Computed values

RhH [Fm-3m, no. 225] was studied in r2SCAN with spin–orbit coupling, where its spin-only magnetisation equals 0.53 T.
Ba2CrH6 [Fm-3m, no. 225] was studied in r2SCAN with spin–orbit coupling, where its spin-only magnetisation equals 0.27 T.
Within r2SCAN with spin–orbit coupling, ScMnRhPt [F-43m, no. 216] is found to have a spin-only magnetisation of 0.91 T.
When Fe2NiSi (inverse Heusler, Hg2CuTi type, F-43m) is measured, the saturation moment per atom is 1.025 μB (SQUID magnetometry). Within r2SCAN with spin–orbit coupling, Fe2NiSi [I4/mmm, no. 139] is found to have a spin-only magnetisation of 1.34 T.
Ti2CoB2 [Cmmm] was studied in r2SCAN with spin–orbit coupling, where its spin-only magnetisation equals 0.25 T.
Within r2SCAN with spin–orbit coupling, TiMn2Fe [F-43m, no. 216] is found to have a spin-only magnetisation of 0.44 T.
Within r2SCAN with spin–orbit coupling, Fe4Pd5Au [P4/mmm, no. 123] is found to have a spin-only magnetisation of 1.17 T.
Within r2SCAN with spin–orbit coupling, Fe3Co3Ni2 [Immm, no. 71] is found to have a spin-only magnetisation of 2.03 T.
Within r2SCAN with spin–orbit coupling, Ni7Pt [Fm-3m, no. 225] is found to have a spin-only magnetisation of 0.71 T.
CdTcF6 [R-3, no. 148] was studied in r2SCAN with spin–orbit coupling, where its spin-only magnetisation equals 0.30 T.
Within r2SCAN with spin–orbit coupling, AlCr2Se4 [Fd-3m, no. 227] is found to have a spin-only magnetisation of 0.54 T.
Within r2SCAN with spin–orbit coupling, VMn2Ga5 [I4/mmm] is found to have a spin-only magnetisation of 0.44 T.
FeNiSn4 [P4/mcc, no. 124] was studied in r2SCAN with spin–orbit coupling, where its spin-only magnetisation equals 0.22 T.
ScHfCoCu [F-43m, no. 216] was studied in r2SCAN with spin–orbit coupling, where its spin-only magnetisation equals 0.09 T.
WMnRu2 [Fm-3m, no. 225] was studied in r2SCAN with spin–orbit coupling, where its spin-only magnetisation equals 0.97 T.
Within r2SCAN with spin–orbit coupling, ScMnPd2 [Fm-3m, no. 225] is found to have a spin-only magnetisation of 0.80 T.